DFT results

NiTiCl6 (space group R3), -3% biaxial strain in the (0001) plane
functional: rev-vdW-DF2
volume: 21.0 Å³/atom

CoPt₃GeSi₃ (space group Pm, monoclinic), +0.75% uniaxial deformation along [100]
functional: PET-OMat-S (machine-learned potential)
energy relative to the unstrained cell: 0.367 meV/atom
uniaxial stress, positive in tension: 1.067 GPa

Pt₃NiGe₂Si₂ (space group Pm, monoclinic)
functional: PET-OMat-S (machine-learned potential)
formation energy: -0.51 eV/atom

ZrWN₂ (space group R3̄m, rhombohedral)
functional: PBE
density of states within about 0.2 eV of the Fermi level: 0.474 states/eV per atom
mean Fermi velocity: 6.053 10⁵ m/s

Nb₂ZrO₆ (space group Immm, orthorhombic), biaxially strained by -1.5% in the (001) plane
functional: SevenNet-l3i5 (machine-learned potential)
volume: 10.8 Å³/atom

B₆P₃AsSb₂ (space group Pm, monoclinic)
functional: r2SCAN0
calculated smallest direct gap: 2.041 eV

LiMn₂F₅ (space group Cmcm, orthorhombic)
functional: PBE+U
lattice constant a: 4.129 Å
lattice constant b: 10.51 Å
lattice constant c: 10.46 Å

CdS (cadmium sulfide) (space group P6₃/mmc, hexagonal), +1% uniaxial deformation along [112̄0]
functional: WC
calculated band gap: 0.58 eV
experimental value: unstrained CdS (phase not stated): band gap 2.4 eV (bulk crystal)

TiCoMoAl (space group F4̄3m, cubic), at the lattice parameters of TiWMoAl
functional: PBE
remark: doubtful
mean Fermi velocity: 2.494 10⁵ m/s

GeBiSbTe₄, atomically thin sheet
functional: HSE06
calculated band gap: 0.61 eV

MgZnSe₂ (space group P3m1, trigonal), +0.75% uniaxial deformation along [0001]
functional: PBEsol+D3
calculated smallest direct gap: 1.797 eV

Mn₄Se₃Te (space group Pmm2, orthorhombic), -1.2% uniaxial deformation along [100]
functional: MACE-MPA-0 (machine-learned potential)
energy relative to the unstrained cell: 0.541 meV/atom
uniaxial stress, positive in tension: -0.692 GPa

h-boron nitride (space group P6₃/mmc, hexagonal), -2.4% strain along [0001], no Poisson relaxation
functional: LDA
calculated smallest direct gap: 3.293 eV
experimental value: BN (hexagonal (layered), P63/mmc): smallest direct gap 6.42 eV (film, 300 K, photocurrent excitation spectroscopy)

Al₃P₂As (space group I4̄m2, tetragonal)
functional: LDA
elastic constant C13: 64.48 GPa
elastic constant C33: 124.3 GPa
elastic constant C44: 58.34 GPa
Poisson's ratio (Hill average): 0.275
Vickers hardness (empirical estimate): 6.775 GPa
longitudinal speed of sound in a polycrystal: 7.078 km/s

Ba₂CaMoO₆ (space group I4/m, tetragonal)
functional: LDA
volume: 14.1 Å³/atom
experimental value: Ba2CaMoO6 (Fm-3m): volume 14.71 Å³/atom (diffraction)

K₂HgSnCl₆ (space group P4/mmm, tetragonal)
functional: LDA
density of states within about 0.2 eV of the Fermi level: 0.074 states/eV per atom

GaAl₃ (space group C2/m, monoclinic), biaxially strained by +1.5% in the (001) plane
functional: PBE
longest distance from Al to its first shell of neighbours: 2.980 Å
strain normal to the (001) plane: -1.255 %

Ag₂Cu₃InSn₂ (space group Pm, monoclinic), at a pressure of 4.5 GPa
functional: r2SCAN
density of states within about 0.2 eV of the Fermi level: 0.317 states/eV per atom

W₃MoS₇Se (space group P3m1, trigonal), biaxially strained by -1% in the (0001) plane
functional: PBE+D3(BJ)
lowest optical phonon at the zone centre (negative if imaginary): 20.19 cm⁻¹

Hf₂WMo₃N₆ (space group P3m1, trigonal), at a pressure of 4 GPa
functional: r2SCAN
density of states within about 0.4 eV of the Fermi level: 0.339 states/eV per atom

Ti₃Sn (space group Pm3̄m, cubic), -1.5% uniaxial deformation along [001]
functional: PBE
lowest optical phonon at the zone centre (negative if imaginary): 152.9 cm⁻¹

HfZrSnS6 (space group P3m1), on the lattice of HfZrSnSe6
functional: PBE+D3(BJ)
electron effective mass: 0.62 m_e

B₂NP (space group P6̄m2, hexagonal), at a pressure of 1 GPa
functional: GFN1-xTB (tight binding)
remark: doubtful: it relaxed to a cell whose proportions differ from the given one's by over 8%
electron effective mass: 1.03 m_e

CrTi₂VC₄ (space group C2/m, monoclinic)
functional: LDA
calculated band gap: 0.00 eV

SnGeO₂, atomically thin sheet, uniaxially strained by -1.2% along a shortest lattice vector
functional: PBE
remark: doubtful
shortest distance from Ge to its first shell of neighbours: 1.927 Å

BiSbSe₃ (space group C2, monoclinic)
functional: PBEsol
formation energy: -0.23 eV/atom

HfCoGe₂Si₂ (space group R3m, rhombohedral)
functional: PBE
volume: 16.4 Å³/atom

rhombohedral cesium germanium chloride, +1.5% (0001) biaxial strain, out-of-plane dimension fixed
functional: HSE06@PBE
calculated smallest direct gap: 2.973 eV

Ni₄MgGe (space group P6̄m2, hexagonal), at a pressure of 10 GPa
functional: PBEsol
change in volume: -5.201 %

alpha-Sr₂CrO₄ (space group I4/mmm, tetragonal)
functional: PBEsol
remark: not the ground state
volume: 12.6 Å³/atom
experimental value: Sr2CrO4 (Pna21): volume 14.80 Å³/atom (diffraction)

InB₅N₆ (space group P6̄2m, hexagonal), at a pressure of 2 GPa
functional: GFN1-xTB (tight binding)
electron effective mass: 0.45 m_e

MoS₂ (molybdenum disulfide), atomically thin sheet, under an in-plane biaxial strain of +1.5%
functional: PBE
remark: without LO-TO splitting
highest zone-center phonon: 451 cm-1